Simulation summary

* Fe<sub>6</sub>SiB in P2<sub>1</sub>/m, monoclinic: r2SCAN maximum local magnetic moment 2.76 Bohr magnetons, saturation magnetization 1.90 T, abs(P(E<sub>F</sub>)) 33 %, energy change from FM to the most stable non-FM ordering 57 meV per magnetic atom
* Pd<sub>5</sub>CoTiSc in P4/mmm, tetragonal: r2SCAN crystal density 9.60 g/cm3, energy relative to competing phases 30 meV atom⁻¹, cohesive energy of the solid 4.91 eV per atom, density of states at the Fermi level 0.42 per eV per atom
* Ti<sub>5</sub>C<sub>2</sub>S in P6<sub>3</sub>mc, hexagonal: r2SCAN average volume per atom 13 Å³ per atom
* Zr2CS2 in P-3m1: r2SCAN crystal density 4.48 g/cm3, cohesive energy of the solid 6.36 eV per atom, density of states at the Fermi level 0.158 per eV per atom
* Zn7Be7Se10S4 in Fdd2: r2SCAN magnetic moment per atom 0.0 Bohr magnetons per atom
* double perovskite RuNiLa<sub>2</sub>O<sub>6</sub>: r²SCANh calculated smallest direct gap 1.41 eV, crystal density 7.25 g/cm3, energy relative to competing phases -32 meV atom⁻¹
* Ag<sub>2</sub>Cr<sub>5</sub>V<sub>3</sub> in P4/mmm, tetragonal: r2SCAN crystal density 7.23 g/cm3, energy relative to competing phases 210 meV atom⁻¹, cohesive energy of the solid 3.51 eV per atom, density of states at the Fermi level 0.77 per eV per atom
* Mn<sub>4</sub>V<sub>5</sub>C<sub>2</sub> in I4/mmm, tetragonal: r2SCAN crystal density 6.43 g/cm3, energy relative to competing phases 36 meV atom⁻¹, cohesive energy of the solid 5.02 eV per atom, density of states at the Fermi level 0.45 per eV per atom
* AlIr<sub>2</sub>Mn<sub>2</sub> in I4/mmm, tetragonal, double counting: fixed, kelvin: 600: r²SCAN+DMFT at 600 K with a fixed double counting, paramagnetic charge gap of the paramagnetic DMFT solution 0.0 eV, largest single-axis instantaneous local moment from dynamical mean-field theory 3.71 Bohr magnetons
* ordered Mg<sub>0.5</sub>Zn<sub>0.5</sub>S in I-42d, tetragonal: HSE06 calculated energy gap 4.0 eV
* XeBr<sub>2</sub> in Cmce, orthorhombic, no spin: r²SCAN+rVV10 calculated energy gap 1.4 eV
* CuWO<sub>6</sub>N in P2<sub>1</sub>, monoclinic: r²SCAN+rVV10 magnetic moment per atom 0.0 Bohr magnetons per atom
* B<sub>6</sub>As in Cmcm, orthorhombic: HSE06 calculated energy gap 3.7 eV [measured: B6As (R-3m): band gap 3.37 eV (294 K, photoluminescence)]
* Ti<sub>2</sub>InSe<sub>4</sub>(1 0 0) slab in Fd-3m, cubic: r2SCAN electron work function 4.5 eV
* MgScSbO5 in P-1: r2SCAN magnetic moment per atom 0.0 Bohr magnetons per atom
* MnAgSbO<sub>4</sub>F<sub>2</sub> in P2<sub>1</sub>/c, monoclinic: r²SCAN+U+rVV10 magnetic moment per atom 0.3 Bohr magnetons per atom
* LaCo4Al in Cmmm, (100) surface: r2SCAN surface energy σ 1.6 J/m2
* NaRa4B3N6 in Im-3m, (100) surface: r2SCAN (remark: may be polar) surface energy σ 1.1 J/m2
* Y3BO3N2 in P-6m2, (11-20) surface: r2SCAN ionisation energy 3.7 eV
* Rh<sub>5</sub>B<sub>2</sub> in C2/c, monoclinic, no spin: r2SCAN E<sub>f</sub> -0.2 eV per atom
* Sr<sub>2</sub>Li<sub>2</sub>O<sub>3</sub> in I4/mmm, tetragonal: r2SCAN K<sub>0</sub> 69 GPa
* TiIr2O6 in Pbcn: r2SCAN maximum local magnetic moment 0.23 Bohr magnetons, saturation magnetization 0.00 T, energy change from FM to the most stable non-FM ordering -4 meV per magnetic atom
* In<sub>4</sub>C<sub>4</sub>PH<sub>12</sub>F<sub>13</sub> in R3m, rhombohedral: r2SCAN crystal density 3.58 g/cm3, energy relative to competing phases 88 meV atom⁻¹, cohesive energy of the solid 3.88 eV per atom
* K4Mg2TiIrO6F6 in I4/mmm: r²SCAN+rVV10 average volume per atom 12 Å³ per atom